Calculated properties

- tetragonal Bi1 Pd6 Ti1 in P4/mmm, No. 123, neutral Ti monovacancy, 32-atom supercell, referenced to the pure elements: PET-OMAD-S (machine-learned potential) E_form 3.57 eV
- tetragonal Ga₂Te₅ (digallium pentatelluride) in I4/m, No. 87, (101) slab, 15.4-Å-thick slab: N12-SX calculated E_g^dir 1.700 eV [measured: Ga2Te5 (I4/m): smallest direct gap = 1.36 eV (film, optical absorption corrected for scattering)]
- orthorhombic Nb1 Ni2 Rh1 (001) surface in Pmmn, No. 59, 9.2-Å-thick slab: HSE06 density of electronic states g(E) within roughly 0.2 eV on either side of the Fermi level 0.490 states/eV per atom
- orthorhombic CaO₂ (calcium peroxide) in Immm, No. 71, (001) slab, 6.8-Å-thick slab: SCAN+rVV10 ionization potential (IP) 3.86 eV
- Hf6GaBi2 in P-62m, neutral Hf vacancy (11-fold site), 27-atom cell: r2SCAN+SOC density of electronic states g(E) within roughly 0.4 eV on either side of the Fermi level 0.504 states/eV per atom
- δ-AuSn in P63/mmc: r2SCAN density of electronic states g(E) within roughly 0.4 eV on either side of the Fermi level 0.320 states/eV per atom
- hexagonal Ni1 Sn1 Y1 in P6̄2m, No. 189: PET-OMat-S (machine-learned potential) formation enthalpy -0.68 eV per atom
- InSb in Cmcm, Co substituting for In (site 1 of 2), 8.33% Co: r2SCAN density of electronic states g(E) within roughly 0.4 eV on either side of the Fermi level 0.427 states/eV per atom
- rhombohedral B1 Br2 K1 O3 Zn2 in R32, No. 155, neutral B monovacancy, 36 atoms per supercell: r2SCAN mean outward NN displacement Δr around the defect 0.033 Å, largest host-atom relaxation distance 0.108 Å
- monoclinic As3 B2 In2 P1 (010) surface in Cm, No. 8, 7.5-Å-thick slab: r2SCAN γ_surf 0.27 J/m^2
- tetragonal In1 La3 Mg2 (110) surface in P4/mmm, No. 123, 5.5-Å-thick slab: HSE06 calculated bandgap 0.00 eV
- orthorhombic C1 N4 Ti1 W4 in Amm2, No. 38, neutral N monovacancy (site 4 of 4), 50 atoms per supercell: r2SCAN mean outward NN displacement Δr around the defect 0.035 Å, largest host-atom relaxation distance 0.044 Å
- WPO5 in C2/c, Se substituting for O (site 3 of 3), 1 in 20: mBEEF (remark: doubtful: it includes the strain energy of another functional's geometry) substitution energy E_sub 4.30 eV
- orthorhombic C1 Te1 Y3 in Cmcm, No. 63: PET-MAD-S 1.6 (machine-learned potential) (remark: without LO-TO splitting) maximum zone-center phonon frequency (no LO-TO splitting) 427 1/cm
- LiTl in Pm-3m, (110) surface, 16.9 Å film: HISS density of electronic states g(E) within roughly 0.2 eV on either side of the Fermi level 0.288 states/eV per atom
- tetragonal Au1 Ge1 P2 in I4̄2d, No. 122, neutral P monovacancy, 32-atom supercell, referenced to the pure elements: PET-OMat-S (machine-learned potential) E_form 1.04 eV
- orthorhombic Ru1 Sb1 (010) surface in Pnma, No. 62, 7.6-Å-thick slab: PET-OMat-S (machine-learned potential) γ_surf 1.42 J/m^2
- monoclinic Cl3 I2 In5 (100) surface in C2/m, No. 12, 12.7-Å-thick slab: HSE06 calculated bandgap 2.53 eV
- rhombohedral Se6 Ta1 Zr2 in R3̄, No. 148: MS-B86bl density of electronic states g(E) within roughly 0.4 eV on either side of the Fermi level 0.387 states/eV per atom
- hexagonal Ce1 Sn1 in P6₃/mmc, No. 194: r2SCAN lattice constant a 4.412 Å, lattice constant c 7.899 Å, crystallographic density D_x 6.455 g/cm3, average nearest-neighbour interatomic distance 3.223 Å, shortest interatomic contact 3.223 Å
- tetragonal Hg1 Sn1 Te4 Tl2 in I4̄2m, No. 121: WC (remark: doubtful: it includes the strain energy of another functional's geometry) formation enthalpy -0.18 eV per atom
- rhombohedral Cd1 Hg3 S1 Se3 in R3m, No. 160: PET-MAD-S 1.6 (machine-learned potential) G_VRH 13.27 GPa, modulus of elasticity (Hill average) 36.50 GPa, highest phonon frequency at q = 0 for the cell used in the calculation 241.9 1/cm, mixing enthalpy with respect to P4̄3m CdHg₃Se₄ and P4̄3m CdHg₃S₄ 3.753 meV per atom, ν_H 0.375, polycrystalline P-wave velocity 3.050 km/s
- tetragonal Fe1 Mn1 O7 Sr3 in I4mm, No. 107, F-on-O substitution (next to 1 Fe and 1 Mn), sublattice concentration 1/28: PBEsol (remark: doubtful) substitution energy E_sub -1.63 eV
- triclinic Al2 As3 Ga6 N5 in P1, No. 1: r2SCAN lattice constant a 3.480 Å, lattice constant b 6.703 Å, lattice constant c 10.71 Å